Computed values

When VCu3 (Pm-3m) is calculated with HSE12 (remark: without LO-TO splitting), the highest optical phonon frequency at Γ is 245 cm⁻¹. When zinc-blende copper(I) bromide (pressurized to 2 GPa) is calculated with MS0, the cell volume per atom is 22 Å³ per atom. In the lab, CuBr (F-43m) at ambient pressure shows a volume of 23.09 Å³/atom (diffraction). We ran DFT-HSE06 on Sc2Zr2FeRuCo2 (I4mm, no. 107) (+2.4% biaxial strain parallel to (001)) and found that its cell volume per atom is 16 Å³ per atom. When KMgAuSe2 (P2/c, no. 13) is calculated with DFT-PBEsol (remark: doubtful), the directionally averaged hole effective mass (harmonic mean) is 0.918 m_0. When ZrNb2Te6 (P-31m, no. 162) (cell parameters taken from ZrTi2Te6) is calculated with optB88-vdW, the D(E) averaged from about 0.2 eV below to about 0.2 eV above E_F is 0.719 states/eV per atom. When palmierite-type Ba3Nb2O8 (-2.4% biaxial strain parallel to (0001)) is calculated with DFT-r2SCAN, the calculated band gap is 5.4 eV. When MgZnGe2As4 (Pc, no. 7) is calculated with PET-OMat-S (machine-learned potential), the cell volume per atom is 25 Å³ per atom. We ran DFT-r2SCAN on TiIr2Ga (Fm-3m, no. 225) and found that its ΔH_f is -0.7 eV per atom. We ran LAK on Sc2InN3 (P-3m1, no. 164) (-3.6% biaxial (0001) strain at constant perpendicular cell length) and found that its strain energy per atom is 55.31 meV atom⁻¹ and its half-trace of the in-plane stress tensor (compression negative) is -21.63 GPa. When B19 WIr (-0.75% biaxial strain parallel to (100)) is calculated with DFT-HSE06, the cell volume per atom is 15 Å³ per atom. As measured, unstrained WIr (Pmma) has a volume of 14.78 Å³/atom (diffraction). We ran PET-OMat-S (machine-learned potential) on Ru3AgNi2 (P3m1, no. 156) and found that its cell volume per atom is 14 Å³ per atom. When Cr3FeAl4 (P4/mmm) is calculated with DFT-HSE06 (remark: not the ground state), the calculated band gap is 0.0 eV.